rVV10 gives PdO2F2 [P-1] (remark: without LO-TO splitting) a highest optical phonon frequency at Γ of 1133 cm^-1.
DFT (r2SCAN) gives TaNi6Sn [P4/mmm] (-2% biaxial strain in the (110) plane) (remark: without LO-TO splitting) a highest optical phonon frequency at Γ of 278 cm^-1.
rigid-ion Morse (force field) predicts that LiNbO3-type MgTiO3 [R3c] (remark: without LO-TO splitting) has a highest optical phonon frequency at Γ of 822 cm^-1. Experiment gives MgTiO3 (R-3) a highest zone-centre phonon of 714 cm⁻¹ (powder, 293 K, Raman spectroscopy).
MACE-MPA-0 (machine-learned potential) predicts that MnPb2 [I4/mcm] (+1.5% shear strain between [110] and [001]) (remark: without LO-TO splitting) has a highest optical phonon frequency at Γ of 111 cm^-1.
DFT (r2SCAN) gives BaIn2 [Imma] (remark: without LO-TO splitting) a highest optical phonon frequency at Γ of 137 cm^-1.
SevenNet-0 (machine-learned potential) predicts that LiPbIrH6 [F-43m] (remark: without LO-TO splitting) has a highest optical phonon frequency at Γ of 2041 cm^-1.
DFT (r2SCAN) predicts that V3Mo2 [R-3m] (at 3 GPa) (remark: without LO-TO splitting) has a highest optical phonon frequency at Γ of 284 cm^-1.
DFT-PBEsol gives LaAsO4 [I41/a] (remark: without LO-TO splitting) a highest optical phonon frequency at Γ of 801 cm^-1.
DFT (r2SCAN) gives Ga2AlN2As [Cm] (remark: without LO-TO splitting) a highest optical phonon frequency at Γ of 655 cm^-1.
hybrid DFT (HSE06) predicts that PdP2O6 [Pmna] (+3% uniaxial strain along [100], other dimensions held) (remark: without LO-TO splitting) has a highest optical phonon frequency at Γ of 1224 cm^-1.
hybrid DFT (HSE06) gives Ti2S [P63/mmc] (remark: without LO-TO splitting) a highest optical phonon frequency at Γ of 372 cm^-1.
DFT (r2SCAN) gives cubic HfV2 (on the lattice of TaV2) (remark: without LO-TO splitting) a highest optical phonon frequency at Γ of 293 cm^-1.
PET-OMAD-S (machine-learned potential) predicts that BaMgPd2Cd2 [P-3m1] (on the lattice of BaMgPd2Zn2) (remark: without LO-TO splitting) has a highest optical phonon frequency at Γ of 255 cm^-1.
DFT-PBEsol gives Si7C [I-42m] (at 2.5 GPa) (remark: without LO-TO splitting) a highest optical phonon frequency at Γ of 720 cm^-1.
DFT-PBEsol predicts that Sr2IrH5 [I4mm] (remark: without LO-TO splitting) has a highest optical phonon frequency at Γ of 1946 cm^-1.
DFT-PBEsol predicts that RbAg2AuS2 [C2/m] (-1.6% biaxial strain in the (010) plane) (remark: without LO-TO splitting) has a highest optical phonon frequency at Γ of 355 cm^-1.
DFT (r2SCAN) gives InSn [Pm-3m] (remark: without LO-TO splitting) a highest optical phonon frequency at Γ of 78 cm^-1.
DFT (r2SCAN) gives Ra2ZnTeO6 [Fm-3m] (remark: without LO-TO splitting) a highest optical phonon frequency at Γ of 657 cm^-1.
DFT (LDA) gives Ag2Au [I4/mmm] (+3% biaxial strain in the (001) plane) (remark: without LO-TO splitting) a highest optical phonon frequency at Γ of 183 cm^-1.
DFT-PBEsol gives PtNiCoAl3 [P4mm] (remark: without LO-TO splitting) a highest optical phonon frequency at Γ of 367 cm^-1.
PET-OMat-S (machine-learned potential) predicts that BaAg2Si2 [I4/mmm] (-2% biaxial strain in the (110) plane) (remark: without LO-TO splitting) has a highest optical phonon frequency at Γ of 376 cm^-1.
PET-OMAD-S (machine-learned potential) gives Ta2ZrTiN4 [P3m1] (remark: without LO-TO splitting) a highest optical phonon frequency at Γ of 680 cm^-1.
DFT-PBEsol predicts that SrRuP [P4/nmm] (-2.4% biaxial strain in the (001) plane) (remark: without LO-TO splitting) has a highest optical phonon frequency at Γ of 381 cm^-1.
PET-MAD-S 1.6 (machine-learned potential) predicts that Ga2AlAsBi2 [P3m1] (remark: without LO-TO splitting) has a highest optical phonon frequency at Γ of 344 cm^-1.